formula	space group	case	method	theoretical smallest direct gap [eV]	experiment
cubic LiVPtZn	F-43m	-	HSE06 hybrid DFT	0.823	-
tetragonal CsRbK4Te2H2	I4/mmm	ε = -4.5% along [110], all other strain components zero	M08-SO	4.649	-
C40 chromium disilicide	P6222	at 5 GPa	LC-ωPBE	6.165	CrSi2 (P6222) at ambient pressure: smallest direct gap = 0.67 eV (optical absorption)
CdMgSe2	Pmc21	-	HSE12s	2.614	-
high-pressure δ-vanadia	-	shear strain of +1.5% between the [001] and [010] directions	r2SCAN meta-GGA	1.805	unstrained V2O5 (Pmmn): smallest direct gap = 2.3 eV (powder, diffuse reflectance)
Cs2AgIrCl6	P-3m1	-	HISS	4.278	-
tetragonal strontium orthogermanate (Sr2GeO4)	I4/mmm	-	RS-DDH	5.885	-
alpha-tin(II) sulfide	-	(100) plane strained biaxially by +2%	HSE06 hybrid DFT	1.844	unstrained SnS (orthorhombic, Pnma): smallest direct gap = 1.3 eV (approximate)
rhombohedral aluminium monoselenide (AlSe)	R-3m	-	r²SCANh	3.040	-
K2PbSTe	P21/m	+3.6% shear strain between [100] and [010]	HSE06 hybrid DFT	1.910	-
orthorhombic CsMgAuTe2	Cmme	-	DFT (PBEsol)	2.128	-
Cd2Sn3O8	C2/m	at 1.5 GPa	HSE06 hybrid DFT	2.994	-